According to r2SCAN+D3(BJ), MoS4Ti (space group P-6m2) (-1% (0001) biaxial strain) has a volume of 18.1 Å³/atom.
According to SevenNet-0 (machine-learned potential), AlPt3 (space group Pm-3m) (-0.8% (110) biaxial strain) has a volume of 15.0 Å³/atom.
At the HSE06+D3 level, Ga4S3Se (space group C2/m) (ordered C2/m structure with 44% unlike-atom pairs) shows a calculated band gap of 2.37 eV.
At the BLYP level, AgAlC2Nb4 (space group P-6m2) shows a density of states within about 0.2 eV of the Fermi level of 0.478 states/eV per atom.
According to WC, Hg2Mg3STe4 (space group R3m) (+3% [1-100] uniaxial strain, lateral dimensions fixed) has an energy relative to the unstrained cell of 5.701 meV/atom and a uniaxial stress, positive in tension of 1.874 GPa.
At the r2SCAN level, B-O5Ta2 (under uniaxial strain of -4.5% in the [100] direction) (remark: doubtful) shows a hole mass (harmonic mean over directions) of 4.223 m_e.
At the LDA level, Sn2H2Cl4 (space group P21/c) (remark: doubtful: it relaxed to a cell whose proportions differ from the given one's by over 8%) shows a volume of 22.3 Å³/atom.
At the PBEsol level, Fe5Pt2 (space group C2/m) shows a mean distance from the Pt site to its 8 nearest neighbours of 2.625 Å.
In experiments on CIN (R3m) at ambient pressure, the highest zone-centre phonon is 2172 cm⁻¹ (78 K, Raman). According to r2SCAN+D3(BJ), CIN (space group Pmmn) (P = 1.5 GPa) (remark: without LO-TO splitting) has a highest zone-center phonon of 2222 cm-1.
In experiments on Ni (Fm-3m), the volume is 10.94 Å³/atom (diffraction). At the SevenNet-0 (machine-learned potential) level, hcp Ni (space group P63/mmc) shows a volume of 10.8 Å³/atom.
At the PBEsol level, Al3As4Ga2P (space group Imm2) shows a hole mass (harmonic mean over directions) of 0.204 m_e.
According to optB88-vdW, CuSb (space group P21/m) has a density of states within about 0.2 eV of the Fermi level of 0.417 states/eV per atom and a mean Fermi velocity of 9.501 10⁵ m/s.
According to PBEsol, CGa2Hf6 (space group P4/mmm) (lattice parameters set to Ti6Ga2C values) has a bulk modulus of 276 GPa.
According to N12-SX, FrKNaSb (space group P-3m1) has a calculated smallest direct gap of 0.658 eV.
According to LAK, B2Cr (space group R-3m) (+1.2% (10-10) biaxial strain) has a density of states within about 0.2 eV of the Fermi level of 0.357 states/eV per atom.
According to r2SCAN, Co3FeSc2 (space group R-3m) (remark: doubtful; without LO-TO splitting) has a highest zone-center phonon of 328 cm-1.